Computed values

| Compound | Space group | System | Functional | Remark | Result | measured |
|---|---|---|---|---|---|---|
| Ca3GeAs | Pm-3m | - | PBE | - | lowest zone-centre optic mode frequency (negative when imaginary) -26.12 cm^-1 | - |
| Rb$_{2}$VF$_{5}$ | Cmcm | - | r2SCAN | - | total magnetic moment per atom 0.2 μ_B/atom | - |
| Sn$_{5}$S$_{3}$Se$_{7}$ | P3m1 | -1.5% biaxial strain in the (0001) plane | r2SCAN+D3(BJ) | - | V/N 25 Å3/atom | - |
| mohite (Cu$_{2}$SnS$_{3}$) | - | -0.8% biaxial strain in the (100) plane | MACE-MPA-0 (machine-learned potential) | - | strain energy 1.003 meV atom⁻¹; direction-averaged in-plane stress σ$_{ip}$ (positive for tension) -0.995 GPa | - |
| HfS2 | - | sheet, +1.5% biaxial strain in its plane | PBEsol | - | lowest zone-centre optic mode frequency (negative when imaginary) 152.6 cm^-1 | - |
| InGa$_{3}$TeSe$_{3}$ | P3m1 | -0.8% biaxial strain in the (0001) plane | PBEsol+D3(BJ) | - | hole eff. mass (directional harmonic avg.) 0.159 m0 | - |
| Ca3GeS | Pnma | - | MACE-MPA-0 (machine-learned potential) | without LO-TO splitting | highest phonon wavenumber at q = 0 (without LO–TO splitting) 248 cm^-1 | - |
| Li$_{6}$SiWS$_{8}$ | P$\bar{4}$2m | - | r2SCAN | - | V/N 27 Å3/atom | - |
| Zn2SSe | Pmn21 | +0.8% biaxial strain in the (010) plane | PBEsol | - | static dielectric constant κ 10 | - |
| Al$_{3}$InN$_{4}$ | Pm$\bar{3}$m | -3% uniaxial strain along [110] | PBE0@PBE | - | calculated direct band gap 5.401 eV | - |
| hexagonal CsMgCl$_{3}$ | - | -3% biaxial strain in the (0001) plane | PBE | without LO-TO splitting | highest phonon wavenumber at q = 0 (without LO–TO splitting) 365 cm^-1 | - |
| cubic BaZrO3 | Pm-3m | started as Pm-3m | GW (G0W0@PBE) | - | calculated bandgap energy 4.6 eV | band gap 5.0 eV (perovskite, powder, optical spectroscopy) |
| LaYO3 | P3m1 | +2.25% biaxial strain in the (10-10) plane, other dimensions held | PBE | - | strain energy 10.77 meV atom⁻¹; direction-averaged in-plane stress σ$_{ip}$ (positive for tension) 5.044 GPa | - |
| monoclinic V4Pd2AlBi | Cm, monoclinic | - | revPBE | - | DOS near E$_{F}$ (about ±0.2 eV) 0.990 states/eV per atom | - |
| W$_{2}$N | P$\bar{3}$1m | - | PBE | - | V/N 12 Å3/atom | - |
| Pd | - | at 6 GPa | LDA | - | DOS near E$_{F}$ (about ±0.2 eV) 2.127 states/eV per atom; mean Fermi speed 3.015 10⁵ m/s | - |